compound & space group & theory & volume per atom [A^3/atom] & experiment \\
\hline
Ca2Au3In & Imm2 & DFT-r2SCAN & 25.0 & - \\
Ti$_{2}$CoPt$_{2}$CuAl$_{2}$ & P-4m2 & DFT-r2SCAN & 14.1 & - \\
CeSc$_{2}$Br$_{6}$ & C2/m & r²SCAN+rVV10 & 28.6 & - \\
K$_{2}$TeClF$_{5}$ & P2$_{1}$/c & DFT-r2SCAN & 19.7 & volume 19.96 Å³/atom (diffraction) \\
C16H18O3 & P21 & r²SCAN+rVV10 & 8.6 & - \\
Rb2NaMg2H7 & I4/mmm & DFT-r2SCAN & 14.7 & - \\
Cs$_{3}$SbCl$_{2}$F$_{6}$ & C2/m & DFT-r2SCAN & 29.7 & - \\
KC$_{4}$O$_{2}$F$_{2}$ & P2/c & DFT-r2SCAN & 14.2 & - \\
Pd$_{8}$Cu$_{2}$Si & C2/m & DFT-r2SCAN & 14.4 & - \\
Zr$_{6}$CuAs$_{2}$ & P-62m & DFT-r2SCAN & 19.8 & - \\
SrAg$_{2}$GaSn & Imm2 & DFT-r2SCAN & 23.5 & - \\
V2FeAl & I4/mmm & DFT-r2SCAN & 13.2 & - \\
CoGaWO$_{6}$ & P4$_{2}$nm & r²SCAN+U & 10.0 & - \\
YRhZn$_{11}$ & C2/m & DFT-r2SCAN & 15.2 & - \\
ZrSeCl & Pmmn & r²SCAN+rVV10 & 24.0 & - \\
La$_{3}$YZr$_{4}$O$_{14}$ & R-3m & DFT-r2SCAN & 14.1 & - \\
ZrB & Pnma & DFT-r2SCAN & 13.6 & - \\
La$_{2}$PdO$_{4}$ & P4/ncc & DFT-r2SCAN & 16.1 & La2PdO4 (I4/mmm): volume 14.82 Å³/atom (diffraction) \\
Zr$_{6}$Co$_{5}$Cu & Immm & DFT-r2SCAN & 16.7 & - \\
Cs$_{3}$Cr$_{2}$I$_{9}$ & R-3c & r²SCAN+U+rVV10 & 40.1 & volume 42.49 Å³/atom (diffraction) \\
CaRh6Si4 & P-6m2 & DFT-r2SCAN & 14.4 & - \\
V$_{5}$WRu$_{6}$ & P2/m & DFT-r2SCAN & 13.7 & - \\
YIrGa & Pnma & DFT-r2SCAN & 19.0 & - \\
Zr$_{2}$CrSi$_{2}$ & P4/mbm & DFT-r2SCAN & 17.1 & - \\
Y2GaP & Cmcm & DFT-r2SCAN & 23.6 & - \\
Na$_{3}$Ba$_{3}$BiAs$_{2}$ & P-62m & r²SCAN+rVV10 & 31.7 & - \\
Sc$_{5}$RuZn$_{4}$ & P4/mmm & DFT-r2SCAN & 18.1 & - \\
Ca2NiCuP2 & P-6m2 & DFT-r2SCAN & 18.0 & - \\
C$_{13}$H$_{17}$NOS & P-1 & r²SCAN+rVV10 & 8.9 & - \\
Mg$_{4}$Zn$_{2}$Ga$_{5}$ & P2/m & DFT-r2SCAN & 17.8 & - \\
2H-LiTaS$_{2}$ & - & DFT-r2SCAN & 15.7 & - \\
Ho$_{2}$Rh$_{3}$Ge$_{5}$ & Ibam & DFT-r2SCAN & 17.6 & - \\